Simulation summary

When Li3TaSe4 (P-43m) is calculated with HSE06 hybrid DFT, the calculated least direct gap is 3.80 eV.

In experiments on SrTe (Fm-3m), the smallest direct gap is 3.6 eV (optical spectroscopy). When rocksalt SrTe is calculated with GGA-PBE, the calculated least direct gap is 2.50 eV.

As measured, BPS4 (alloy, Ibam) has a band gap of 3.3 eV (UV-vis-NIR spectroscopy). We ran HSE06 hybrid DFT on BPS4 (No. 23) and found that its calculated least direct gap is 3.50 eV.

When ferroelectric Sn2P2S6 is calculated with r2SCAN+rVV10, the calculated least direct gap is 2.26 eV.